{"formula": "hexagonal CuBi", "sg": "No. 194", "xc": "MACE-MPA-0 (machine-learned potential)", "lowest optical-branch frequency at the BZ center (negative for an imaginary mode) [cm⁻¹]": 43.69}
{"formula": "monoclinic Co3Se4", "sg": "No. 12", "xc": "WC", "magnetization M [Bohr magnetons per atom]": 0.01}
{"formula": "orthorhombic Ni9PtFe2", "sg": "No. 65", "xc": "EAM (force field)", "V/N [Å³/atom]": 11.1}
{"formula": "trigonal Hg6S5Se", "sg": "No. 156", "xc": "DFT (LDA)", "enthalpy of formation [eV per atom]": -0.26}
{"formula": "rhombohedral SrRa2P2O8", "sg": "No. 166", "xc": "revTPSS", "calculated direct band gap [eV]": 5.699}
{"formula": "delta′-Ti2N", "sg": "I41/amd", "xc": "DFT-r2SCAN", "remark": "doubtful: it includes the strain energy of another functional's geometry", "enthalpy of formation [eV per atom]": -1.45, "measured": "Ti2N (P42/mnm): formation enthalpy = -397.4 kJ/mol (handbook value quoted as experimental)"}
{"formula": "rock-salt HfC", "case": "+1% biaxial strain in the (001) plane", "xc": "PET-OMAD-S (machine-learned potential)", "lowest optical-branch frequency at the BZ center (negative for an imaginary mode) [cm⁻¹]": 364.6}
{"formula": "pre-perovskite TiPbO3", "sg": "No. 87", "xc": "DFT-PBE", "calculated direct band gap [eV]": 2.421}
{"formula": "MgCdCu2O4", "sg": "Pm", "xc": "DFT-PBE", "enthalpy of formation [eV per atom]": -1.06}
{"formula": "cubic InAg4Y", "sg": "No. 216", "xc": "vdW-DF", "remark": "doubtful", "density of states within about 0.2 eV of the Fermi energy [states/eV per atom]": 0.074}
{"formula": "ScCuTe2", "sg": "P3m1", "xc": "DFT-PBE", "G_VRH [GPa]": 23.16, "modulus of elasticity (Hill average) [GPa]": 60.91, "C11 [GPa]": 90.92, "C12 [GPa]": 40.69, "C13 [GPa]": 36.90}
{"formula": "rhombohedral Ni2CoRuSi8", "sg": "No. 160", "case": "+2.25% shear strain between [1-100] and [0001]", "xc": "DFT-PBEsol", "average nearest-neighbor distance [Å]": 2.308, "smallest first-neighbour distance of nickel [Å]": 2.302, "longest Ni–neighbour distance in the first coordination sphere [Å]": 2.391}
{"formula": "rhombohedral Sn2Cu3Ni3", "sg": "No. 160", "case": "at 3 GPa", "xc": "WC", "calculated electronic band gap [eV]": 0.00}
{"formula": "monoclinic ZnCd2CuO4", "sg": "No. 6", "xc": "SevenNet-0 (machine-learned potential)", "incompressibility [GPa]": 99}
{"formula": "Mn2GaAl2Ge", "sg": "P4mm", "case": "-1.6% biaxial strain in the (001) plane", "xc": "DFT-PBE", "length of lattice vector a [Å]": 3.811, "lattice parameter c [Å]": 6.080, "density [g cm⁻³]": 5.758, "average nearest-neighbor distance [Å]": 2.561, "smallest first-neighbour distance of gallium [Å]": 2.567, "longest Ga–neighbour distance in the first coordination sphere [Å]": 2.696}
{"formula": "tetragonal CdFeNa2As2", "sg": "No. 115", "case": "spins alternating (100) planes", "xc": "DFT-PBEsol", "V/N [Å³/atom]": 20.7}